Computed values

beta-indium monoselenide in P6_3/mmc, No. 194, point defect B(Se), 1 in 16 | BEEF-vdW | calculated maximum gap around the Fermi energy 0.402 eV | calculated energy separation between the highest filled and lowest empty states 0.000 eV [expt.: undoped InSe (P63/mmc): band gap 1.34 eV (single crystal, 17 K, optical absorption edge)]
PbTi3O7 in P21/m, Sn substituting for Pb, 1 in 4 | r2SCAN | calculated maximum gap around the Fermi energy 1.716 eV | calculated energy separation between the highest filled and lowest empty states 1.716 eV